With SevenNet-l3i5 (machine-learned potential), we obtain for TaTiW₃ (space group No. 107) a Hill shear modulus of 60.98 GPa, an E_VRH of 168.8 GPa, an elastic constant C11 of 326.0 GPa, an elastic constant C12 of 198.8 GPa, an elastic constant C13 of 205.1 GPa and an elastic constant C33 of 316.1 GPa.
Calculations on Na₅Ge₂ (space group No. 166) with SevenNet-0 (machine-learned potential) yield a Hill shear modulus of 4.80 GPa, an E_VRH of 13.13 GPa, an elastic constant C11 of 30.77 GPa, an elastic constant C12 of 14.30 GPa, an elastic constant C13 of 8.99 GPa and an elastic constant C33 of 24.17 GPa.
Calculations on RhCu3Ag (space group Cm) with MACE-MPA-0 (machine-learned potential) yield a Hill shear modulus of 40.53 GPa, an E_VRH of 110.3 GPa, a max. Γ phonon freq. (computed cell) of 195.2 cm^-1, an energy relative to the composition-weighted average of RhCu₄ and RhAg₄ in their I4/m forms of 55.51 meV atom⁻¹, a Poisson's ratio from the Hill-averaged bulk and shear moduli of 0.361 and a longitudinal sound speed in the polycrystalline material of 4.382 km s⁻¹.
With MACE-MPA-0 (machine-learned potential), we obtain for Cu₃Ni₄Ge₂ (space group No. 164) a Hill shear modulus of 31.34 GPa, an E_VRH of 88.33 GPa, an elastic constant C11 of 258.6 GPa, an elastic constant C12 of 140.7 GPa, an elastic constant C13 of 102.3 GPa and an elastic constant C33 of 254.0 GPa.
With MACE-MPA-0 (machine-learned potential), we obtain for Ca₃Al₄Ga₂ (space group No. 189) a Hill shear modulus of 29.34 GPa, an E_VRH of 73.10 GPa, an elastic constant C11 of 80.28 GPa, an elastic constant C12 of 24.55 GPa, an elastic constant C13 of 35.23 GPa and an elastic constant C33 of 82.42 GPa.
Calculations on InB₂P₂Sb (space group No. 156) with PET-OMat-S (machine-learned potential) yield a Hill shear modulus of 53.08 GPa, an E_VRH of 131.7 GPa, an elastic constant C11 of 140.2 GPa, an elastic constant C12 of 38.50 GPa, an elastic constant C13 of 52.66 GPa and an elastic constant C33 of 211.2 GPa.
Calculations on Ti₂HgCl₄ (space group No. 12) with PET-OMAD-S+D3(BJ) (machine-learned potential) yield a Hill shear modulus of 12.72 GPa, an E_VRH of 32.10 GPa, a Poisson's ratio from the Hill-averaged bulk and shear moduli of 0.261, a longitudinal sound speed in the polycrystalline material of 2.905 km s⁻¹, an aggregate shear-wave velocity VS of 1.652 km s⁻¹ and a Debye characteristic temperature from elastic data of 194.3 K.
With PET-MAD-S 1.6 (machine-learned potential), we obtain for Ti3MoAl2 (space group P4/mmm) a Hill shear modulus of 59.19 GPa, an E_VRH of 152.6 GPa, an elastic constant C11 of 181.0 GPa, an elastic constant C12 of 99.00 GPa, an elastic constant C13 of 88.64 GPa and an elastic constant C33 of 169.6 GPa.
Calculations on TaNb₂WO₆ (space group No. 146) with PET-MAD-S 1.6 (machine-learned potential) (remark: doubtful: the cell is unstable against strain in DFT) yield a Hill shear modulus of 83.91 GPa, an E_VRH of 224.8 GPa, an elastic constant C11 of 295.7 GPa, an elastic constant C12 of 187.3 GPa, an elastic constant C13 of 188.5 GPa and an elastic constant C33 of 401.4 GPa.
With PBEsol, we obtain for GaAl₃P₂Sb₂ (space group No. 160) a Hill shear modulus of 33.34 GPa, an E_VRH of 85.24 GPa, an elastic constant C11 of 110.9 GPa, an elastic constant C12 of 42.96 GPa, an elastic constant C13 of 34.63 GPa and an elastic constant C33 of 131.5 GPa.
With PET-OMAD-S+D3(BJ) (machine-learned potential), we obtain for Cu₃AuI₄ (space group No. 215) a Hill shear modulus of 10.39 GPa, an E_VRH of 29.32 GPa, a max. Γ phonon freq. (computed cell) of 170.5 cm^-1, an energy relative to the composition-weighted average of CuI and AuI in their F4̄3m forms of 4.946 meV atom⁻¹, a Poisson's ratio from the Hill-averaged bulk and shear moduli of 0.411 and a longitudinal sound speed in the polycrystalline material of 3.153 km s⁻¹.
Calculations on SrCo₂O₃ (space group No. 65) with CHGNet 0.3.0 (machine-learned potential) (remark: doubtful: it relaxed to a cell whose proportions differ from the given one's by over 8%) yield a Hill shear modulus of 13.30 GPa, an E_VRH of 37.00 GPa, a Poisson's ratio from the Hill-averaged bulk and shear moduli of 0.391, a longitudinal sound speed in the polycrystalline material of 3.827 km s⁻¹, an aggregate shear-wave velocity VS of 1.618 km s⁻¹ and a Debye characteristic temperature from elastic data of 227.0 K.
Calculations on Ag2SiTe3 (space group Imm2) with PET-OMat-S (machine-learned potential) yield a Hill shear modulus of 12.71 GPa, an E_VRH of 34.41 GPa, a Poisson's ratio from the Hill-averaged bulk and shear moduli of 0.353, a longitudinal sound speed in the polycrystalline material of 3.183 km s⁻¹, an aggregate shear-wave velocity VS of 1.516 km s⁻¹ and a Debye characteristic temperature from elastic data of 161.0 K.
Calculations on Ti3Pt3Ge2C (space group I-4m2) with PET-OMAD-S (machine-learned potential) yield a Hill shear modulus of 28.30 GPa, an E_VRH of 80.42 GPa, an elastic constant C11 of 232.1 GPa, an elastic constant C12 of 110.0 GPa, an elastic constant C13 of 163.3 GPa and an elastic constant C33 of 191.5 GPa.
Calculations on Ca2ZrPbO6 (space group R3) with PBEsol yield a Hill shear modulus of 61.75 GPa, an E_VRH of 160.9 GPa, an elastic constant C11 of 243.7 GPa, an elastic constant C12 of 117.5 GPa, an elastic constant C13 of 89.51 GPa and an elastic constant C33 of 173.3 GPa.
Calculations on CuAgBr₂ (space group No. 115) with PBEsol yield a Hill shear modulus of 6.73 GPa, an E_VRH of 19.23 GPa, a max. Γ phonon freq. (computed cell) of 161.9 cm^-1, a Poisson's ratio from the Hill-averaged bulk and shear moduli of 0.427, a longitudinal sound speed in the polycrystalline material of 3.111 km s⁻¹ and an aggregate shear-wave velocity VS of 1.108 km s⁻¹.
With PET-OMAD-S (machine-learned potential), we obtain for ordered Sc₀.₆In₀.₄N (space group No. 166) a Hill shear modulus of 110.4 GPa, an E_VRH of 277.4 GPa, an elastic constant C11 of 374.5 GPa, an elastic constant C12 of 116.2 GPa, an elastic constant C13 of 97.52 GPa and an elastic constant C33 of 341.6 GPa.
With PET-OMat-S (machine-learned potential), we obtain for V₂Pd (space group No. 227) a Hill shear modulus of 70.15 GPa, an E_VRH of 183.4 GPa, a relative energy E_rel (reference: P4/nmm structure) of 102.3 meV atom⁻¹, a Poisson's ratio from the Hill-averaged bulk and shear moduli of 0.307, a longitudinal sound speed in the polycrystalline material of 5.520 km s⁻¹ and an aggregate shear-wave velocity VS of 2.912 km s⁻¹.
Calculations on GaAl₂BSb₄ (space group No. 6) with optPBE-vdW yield a Hill shear modulus of 33.87 GPa, an E_VRH of 83.82 GPa, a Poisson's ratio from the Hill-averaged bulk and shear moduli of 0.237, a calculated Vickers hardness (empirical relation) of 5.115 GPa and a longitudinal sound speed in the polycrystalline material of 4.556 km s⁻¹.
Calculations on Ti₃Ta₆MoW₂ (space group No. 71) with EAM (force field) yield a Hill shear modulus of 74.33 GPa, an E_VRH of 196.6 GPa, a max. Γ phonon freq. (computed cell) of 258.5 cm^-1, an energy relative to the composition-weighted average of TiTa₂Mo and TiTa₂W in their Immm forms of -0.536 meV atom⁻¹, a Poisson's ratio from the Hill-averaged bulk and shear moduli of 0.322 and a longitudinal sound speed in the polycrystalline material of 4.567 km s⁻¹.
With PET-OMAD-S (machine-learned potential), we obtain for ScZr₂PdCu₂Al₃ (space group No. 38) a Hill shear modulus of 47.81 GPa, an E_VRH of 125.9 GPa, a Poisson's ratio from the Hill-averaged bulk and shear moduli of 0.317, a longitudinal sound speed in the polycrystalline material of 5.443 km s⁻¹, an aggregate shear-wave velocity VS of 2.820 km s⁻¹ and a Debye characteristic temperature from elastic data of 368.2 K.
With PET-OMat-S (machine-learned potential), we obtain for Hf₂Sn (space group No. 140) a Hill shear modulus of 55.95 GPa, an E_VRH of 143.3 GPa, an elastic constant C11 of 166.3 GPa, an elastic constant C12 of 76.58 GPa, an elastic constant C13 of 74.30 GPa and an elastic constant C33 of 202.7 GPa.
When HfSiO4 (I41/amd) is measured, the Young's modulus is 297 GPa (powder, nanoindentation). With PBEsol, we obtain for HfSiO₄ (space group No. 186) a Hill shear modulus of 22.06 GPa, an E_VRH of 62.12 GPa, an elastic constant C11 of 145.6 GPa, an elastic constant C12 of 101.0 GPa and an elastic constant C13 of 93.74 GPa.
Calculations on CdZrZn₂ (space group No. 123) with PET-MAD-S 1.6 (machine-learned potential) (remark: doubtful: it relaxed to a cell whose proportions differ from the given one's by over 8%) yield a Hill shear modulus of 30.13 GPa, an E_VRH of 80.98 GPa, an elastic constant C11 of 111.2 GPa, an elastic constant C12 of 78.94 GPa, an elastic constant C13 of 75.71 GPa and an elastic constant C33 of 97.57 GPa.
With PET-MAD-S 1.6 (machine-learned potential), we obtain for CsBrF2 (space group Pnnm) a Hill shear modulus of 5.79 GPa, an E_VRH of 14.86 GPa, a max. Γ phonon freq. (computed cell) of 465.0 cm^-1, a Poisson's ratio from the Hill-averaged bulk and shear moduli of 0.283, a longitudinal sound speed in the polycrystalline material of 2.265 km s⁻¹ and an aggregate shear-wave velocity VS of 1.246 km s⁻¹.
Calculations on PdGeS₄ (space group No. 10) with rVV10 yield a Hill shear modulus of 23.29 GPa, an E_VRH of 58.86 GPa and a Poisson's ratio from the Hill-averaged bulk and shear moduli of 0.264.
With PET-OMat-S+D3(BJ) (machine-learned potential), we obtain for BaAg2HfSeS3 (space group P1) a Hill shear modulus of 10.97 GPa, an E_VRH of 30.03 GPa, a max. Γ phonon freq. (computed cell) of 358.8 cm^-1, an energy relative to the composition-weighted average of BaAg₂HfSe₄ and BaAg₂HfS₄ in their I222 forms of 1.894 meV atom⁻¹, a Poisson's ratio from the Hill-averaged bulk and shear moduli of 0.369 and a longitudinal sound speed in the polycrystalline material of 3.010 km s⁻¹.
With LDA, we obtain for Al₂SnSe (space group No. 122) a Hill shear modulus of 27.69 GPa, an E_VRH of 70.91 GPa, an elastic constant C11 of 77.18 GPa, an elastic constant C12 of 44.31 GPa and an elastic constant C13 of 40.17 GPa.
Calculations on Sr₂CuO₂Cl (space group No. 166) with PET-OMAD-S (machine-learned potential) yield a Hill shear modulus of 21.05 GPa, an E_VRH of 55.90 GPa, an elastic constant C11 of 88.96 GPa, an elastic constant C12 of 42.89 GPa, an elastic constant C13 of 35.46 GPa and an elastic constant C33 of 82.23 GPa.
Calculations on HfGeO₄ (space group No. 119) with PBEsol yield a Hill shear modulus of 60.46 GPa, an E_VRH of 163.7 GPa, an elastic constant C11 of 327.8 GPa, an elastic constant C12 of 102.2 GPa and an elastic constant C13 of 140.5 GPa.
With PET-OMat-S (machine-learned potential), we obtain for MnRu₄Ga₃ (space group No. 166) (remark: not the ground state) a Hill shear modulus of 96.08 GPa, an E_VRH of 247.8 GPa, an elastic constant C11 of 336.4 GPa, an elastic constant C12 of 127.6 GPa, an elastic constant C13 of 122.9 GPa and an elastic constant C33 of 344.2 GPa.
Calculations on CsBiS₂ (space group No. 160) with PET-OMat-S (machine-learned potential) yield a Hill shear modulus of 18.09 GPa, an E_VRH of 46.39 GPa, an elastic constant C11 of 59.20 GPa, an elastic constant C12 of 22.01 GPa, an elastic constant C13 of 22.41 GPa and an elastic constant C33 of 67.47 GPa.